formula  space group  case  theory  remark  result  lab value
BaLiP  P$\bar{6}$m2  -  HISS  -  theoretical widest gap near the Fermi level 1.594 eV; theoretical gap between filled and empty levels 1.594 eV  -
Al$_3$In$_3$PAs$_5$  Pm  Te-for-As substitution (site 3 of 5), substituted fraction x = 1/10  LDA  -  theoretical widest gap near the Fermi level 0.378 eV; theoretical gap between filled and empty levels 0.000 eV  -
Na$_3$POS$_3$  Cmc2$_1$  Se-for-S substitution (5-fold site), with 4.17% selenium  PBE0-1/3  -  theoretical widest gap near the Fermi level 5.333 eV; theoretical gap between filled and empty levels 5.333 eV  -
wurtz-stannite ZnCu$_2$SiS$_4$  -  Zr-for-Zn substitution, substituted fraction x = 1/4  CAM-B3LYP  doubtful  theoretical widest gap near the Fermi level 3.206 eV  undoped ZnCu2SiS4 (orthorhombic, wurtzite-derived, Pmn21): band gap = 3.04 eV
WO3  P-421m  -  HSE06  -  theoretical widest gap near the Fermi level 2.560 eV; theoretical gap between filled and empty levels 2.560 eV  WO3 (P21/c): band gap = 2.6 eV (n-type)
Zn$_2$BaB$_2$O$_6$  P$\bar{1}$  Ga-for-Zn substitution, substituted fraction x = 1/6  HSE06  -  theoretical widest gap near the Fermi level 4.439 eV; theoretical gap between filled and empty levels 0.000 eV  -
AsS  P2$_1$2$_1$2$_1$  P-for-S substitution (site 1 of 2), substituted fraction x = 1/16  HSE06+D3(BJ)  -  theoretical widest gap near the Fermi level 1.349 eV; theoretical gap between filled and empty levels 1.349 eV; net spin moment of the cell 1 μB; largest spin moment on one atom 0.345 μB  undoped AsS (realgar, P21/c): optical gap = 2.4 eV (photoconductivity)
NaCNS  Pnma  Cl-for-S substitution, substituted fraction x = 1/8  HSE06  -  theoretical widest gap near the Fermi level 2.858 eV; theoretical gap between filled and empty levels 2.540 eV; net spin moment of the cell 1 μB; largest spin moment on one atom 0.355 μB  -
Sn$_2$HfSe$_6$  P$\bar{3}$m1  neutral Se vacancy (site 3 of 3), calculated in a cell of 36 atoms  HSE06+D3(BJ)  -  theoretical widest gap near the Fermi level 0.709 eV; theoretical gap between filled and empty levels 0.709 eV  -
γ-GaSe  R3m  -  HSE06+D3(BJ)  -  theoretical widest gap near the Fermi level 1.858 eV; theoretical gap between filled and empty levels 1.858 eV  band gap = 2.01 eV (295 K, photoluminescence peak)
KNaPtTe2  Cmc21  Sb substituting for Te (7-fold site), 1 in 12  HSE06  doubtful  theoretical widest gap near the Fermi level 0.749 eV  -
NbLa$_3$O$_7$  C222$_1$  -  PBEsol  -  theoretical widest gap near the Fermi level 3.038 eV; theoretical gap between filled and empty levels 3.038 eV  NbLa3O7 (phase not stated): band gap = 3.9 eV (powder)
ε-In$_2$S$_3$  -  -  HSE06  -  theoretical widest gap near the Fermi level 1.426 eV; theoretical gap between filled and empty levels 1.426 eV  In2S3 (β, I41/amd): band gap = 2.0 eV (direct)
Sn$_3$BaO$_4$  P$\bar{6}$2c  Au-for-Sn substitution, substituted fraction x = 1/12  r2SCAN+rVV10  -  theoretical widest gap near the Fermi level 2.055 eV; theoretical gap between filled and empty levels 0.000 eV  -
CaHOAt  C2/m  I-for-At substitution, substituted fraction x = 1/8  HSE06  -  theoretical widest gap near the Fermi level 3.703 eV; theoretical gap between filled and empty levels 3.703 eV  -
Zn$_3$CdMgO$_5$  Cm  neutral O vacancy (site 4 of 5), calculated in a cell of 30 atoms  r2SCAN  -  theoretical widest gap near the Fermi level 2.014 eV; theoretical gap between filled and empty levels 2.014 eV  -
beta-MoZnO$_4$  -  Sb-for-Mo substitution, substituted fraction x = 1/4  HSE06  -  theoretical widest gap near the Fermi level 2.845 eV; theoretical gap between filled and empty levels 0.433 eV; net spin moment of the cell 1 μB; largest spin moment on one atom 0.243 μB  MoZnO4 (P2/c): optical gap = 3.17 eV (at an unstated temperature, by optical absorption, on a powder of microcrystals)
PbAgSeF  P4/nmm  neutral Ag self-interstitial, calculated in a cell of 32 atoms  HSE06  -  theoretical widest gap near the Fermi level 1.732 eV; theoretical gap between filled and empty levels 0.000 eV  -
delafossite InCuO$_2$  R$\bar{3}$m  Nb-for-In substitution, with 14.3% niobium  DSH  doubtful: the moment doesn't fit the electron count, so bands are partly filled on this k-mesh  theoretical widest gap near the Fermi level 0.899 eV; theoretical gap between filled and empty levels 0.000 eV; net spin moment of the cell 1.5 μB; largest spin moment on one atom 0.865 μB  -
MgZnTe2  Pnma  -  sX-LDA  -  theoretical widest gap near the Fermi level 2.275 eV; theoretical gap between filled and empty levels 2.275 eV  -
Zn$_3$Se$_2$Te  P6$_3$mc  S-for-Te substitution, with 16.7% sulfur  HSE06  doubtful: differences from other cells or methods may come from unequal k-meshes, smearings or other settings  theoretical widest gap near the Fermi level 1.501 eV; theoretical gap between filled and empty levels 1.501 eV  -
Zn$_4$CdSe$_2$Te$_3$  Cm  Sb-for-Te substitution (site 1 of 3), with 16.7% antimony  MS1  -  theoretical widest gap near the Fermi level 0.709 eV; theoretical gap between filled and empty levels 0.000 eV  -
In2GaP3  Pmn21  Ge substituting for Ga, 1 in 4  r2SCAN  -  theoretical widest gap near the Fermi level 0.722 eV; theoretical gap between filled and empty levels 0.000 eV  -
Al$_3$Ga$_4$ScN$_8$  Cm  neutral Al vacancy (site 1 of 3), calculated in a cell of 32 atoms  r2SCAN+D3(BJ)  doubtful: the cell, or its vacuum, may be too small for this result  theoretical widest gap near the Fermi level 1.473 eV; theoretical gap between filled and empty levels 1.013 eV  -
GeSi$_5$  P6$_3$mc  -  HSE12s  -  theoretical widest gap near the Fermi level 0.895 eV; theoretical gap between filled and empty levels 0.895 eV  -
Mg$_2$TeO$_5$  C2/c  -  HSE06  -  theoretical widest gap near the Fermi level 4.536 eV; theoretical gap between filled and empty levels 4.536 eV  -
tetragonal TiSrO$_3$  -  Cd-for-Ti substitution, substituted fraction x = 1/8  BEEF-vdW  -  theoretical widest gap near the Fermi level 1.730 eV; theoretical gap between filled and empty levels 0.000 eV  undoped TiSrO3 (perovskite, I4/mcm): band gap = 3.26 eV (single crystal, 3 K, optical absorption)
Ga4P3Sb  P1  -  TM  -  theoretical widest gap near the Fermi level 0.501 eV; theoretical gap between filled and empty levels 0.501 eV  -
In4Se3S  P63mc  As substituting for Se (site 3 of 3), 1 in 18  B3LYP  -  theoretical widest gap near the Fermi level 0.644 eV; theoretical gap between filled and empty levels 0.382 eV; largest spin moment on one atom 0.257 μB  -
ThCaRb$_2$Se$_4$  P2/m  neutral Se vacancy (next to 1 Ca and 2 Th), calculated in a cell of 32 atoms  SCAN0  -  theoretical widest gap near the Fermi level 2.301 eV; theoretical gap between filled and empty levels 1.382 eV  -
ZnSc$_6$GeN$_8$  P$\bar{4}$2m  P-for-N substitution (next to 1 Ge and 3 Sc), substituted fraction x = 1/16  DD-RSH-CAM  -  theoretical widest gap near the Fermi level 3.075 eV; theoretical gap between filled and empty levels 3.075 eV  -
In$_3$Sc$_3$Y$_2$N$_8$  C2/m  Pb-for-Y substitution, substituted fraction x = 1/4  HSE06  -  theoretical widest gap near the Fermi level 1.808 eV; theoretical gap between filled and empty levels 0.000 eV  -